DFT results

At the PBEsol+DMFT level, NbF4 in I4/mmm (+2% uniaxial strain along [100], other dimensions held) shows a largest lasting moment of a d shell in the paramagnet of 0.949 μB and a largest instantaneous moment of a d shell of 1.354 μB. At the r²SCAN level, InAl5AsSb5 in P3m1 (+1.5% biaxial strain in the (11-20) plane) shows an energy relative to the unstrained cell of 4.735 meV/atom and a mean in-plane stress, positive in tension of 1.703 GPa. At the PBEsol level, orthorhombic PbSi7 in No. 35 shows an energy of formation of 0.24 eV/atom. At the SCAN level, cubic VFeCoGa in No. 216 (+1.6% isotropic strain within the (001) plane) (remark: doubtful) shows a density of states within about 0.2 eV of the Fermi level of 0.482 states/eV per atom, a mean Fermi velocity of 2.160 10⁵ m/s, a spin polarisation near the Fermi level of 77.16 % and a largest spin moment on one atom of 1.021 μB. At the PBEsol level, rhombohedral AuCoO2 in No. 166 shows a bulk modulus of 217 GPa. At the r²SCAN+D3(BJ)-ATM level, rhombohedral FrLuSe2 in No. 166 shows an energy of formation of -1.93 eV/atom. At the PBEsol+D3(BJ) level, Ga3AlPAs3 in Amm2 (+1.5% biaxial strain in the (001) plane) shows a lowest optical phonon at the zone centre (negative if imaginary) of 56.75 cm⁻¹. According to rVV10, monoclinic AsP3Te6 in No. 6 has a shear modulus (Hill average) of 15.52 GPa, a Young's modulus (Hill average) of 39.71 GPa and a Poisson's ratio (Hill average) of 0.280. According to PBEsol, trigonal SrMg2H6 in No. 162 ((11-20) plane strained biaxially by -2.25%, remaining dimensions unchanged) (remark: without LO-TO splitting) has a top optical phonon of 1371 cm-1. At the LDA (VWN) level, Pt3Co in Pm-3m shows a net moment of 0.69 μB/atom. Experiment gives it a saturation moment per atom of 0.61 μB. At the PBEsol level, tetragonal RuPt2Ag in No. 123 shows a calculated band gap of 0.00 eV. At the PET-MAD-S 1.6 (machine-learned potential) level, orthorhombic V5Zn in No. 65 (keeping the V5Au lattice) shows a lowest optical phonon at the zone centre (negative if imaginary) of 105.0 cm⁻¹. At the HSE06 level, tetragonal Rb2HfBrI5 in No. 107 (keeping the Cs2HfBrI5 lattice) shows a calculated band gap of 3.10 eV. At the HSE06 level, V2MoCr in Fm-3m (+0.75% uniaxial strain along [110]) (remark: without LO-TO splitting) shows a top optical phonon of 324 cm-1. At the HSE06 level, rhombohedral BSiPN4 in No. 146 ((10-10) plane strained biaxially by +4.5%, remaining dimensions unchanged) shows a calculated band gap of 5.21 eV. According to r²SCAN, baddeleyite-type NbNO in P21/c (+0.5% biaxial strain in the (010) plane) has a longest distance from N to its first shell of neighbours of 2.214 Å and a strain normal to the (010) plane of -0.326 %. At the PBEsol level, B1 scandium mononitride (+4.5% strain along the [111] axis, no transverse cell relaxation) shows a density of states within about 0.2 eV of the Fermi level of 0.031 states/eV per atom, an energy relative to the unstrained cell of 29.47 meV/atom and a uniaxial stress, positive in tension of 18.75 GPa. According to PBEsol, tetragonal Ag2ZnGeTe4 in No. 82 (remark: doubtful) has a lattice thermal conductivity along the c axis at 300 K of 2.007 W/(m K). According to HISS, LaSc2Ga3 in P4/mmm has a volume of 21.2 Å³/atom. At the PBEsol level, tetragonal MgY2SiO6 in No. 87 shows an energy of formation of -3.27 eV/atom. According to HSE06, rhombohedral Ra2LaSbO6 in No. 148 (+1.5% axial strain in the [11-20] direction) has a calculated band gap of 5.52 eV. At the BEEF-vdW level, tetragonal Rh5Ni in No. 123 shows a volume of 13.8 Å³/atom. At the r²SCAN level, trigonal RbGeSbBr6 in No. 149 shows an energy of formation of -1.06 eV/atom. According to r²SCAN+D3(BJ)-ATM, tetragonal KAlGeO4 in No. 82 has a lowest optical phonon at the zone centre (negative if imaginary) of 105.4 cm⁻¹, a mean electronic relative permittivity of 2.432, a long-wavelength refractive index (mean over directions) of 1.559 and a birefringence (extraordinary less ordinary index) of -0.009.